1:2 ordered perovskite Ba$_{3}$NiNb$_{2}$O$_{9}$, [11$\bar{2}$0] axis strained uniaxially by -1.5% by r²SCAN (remark: doubtful) -> mean electron mass 1.23 m_e
tetragonal GdNi$_{2}$P$_{2}$ (I4/mmm, no. 139) by HSE06 (remark: doubtful: it includes the strain energy of another functional's geometry) -> energy of formation -1.10 eV/atom
monoclinic P$_{2}$Te$_{3}$ (C2/m, no. 12) by r²SCAN (remark: doubtful: it includes the strain energy of another functional's geometry) -> energy of formation 0.20 eV/atom
tetragonal LiAlO$_{2}$ (I$\bar{4}$2d, no. 122) by HSE06 -> calculated smallest direct gap 7.168 eV
tetragonal FeRh$_{2}$Ga$_{3}$ (P4/mmm, no. 123) by vdW-DF-cx (remark: doubtful: it includes the strain energy of another functional's geometry) -> energy of formation -0.46 eV/atom
fcc Ir (Fm-3m) by LDA -> volume 13.8 Å³/atom; vs experimental value: volume 14.15 Å³/atom (diffraction)
hexagonal ScTe (P6$_{3}$/mmc, no. 194), (0001) biaxial strain, ε = -1% by HSE06 -> density of states within about 0.2 eV of the Fermi level 0.436 states/eV per atom, energy relative to the unstrained cell 1.287 meV/atom, mean in-plane stress, positive in tension -0.825 GPa
monoclinic Nb$_{8}$Co$_{4}$SnSb$_{3}$ (Cm, no. 8), (100) biaxial strain, ε = -3.6% by r²SCAN -> volume 17.1 Å³/atom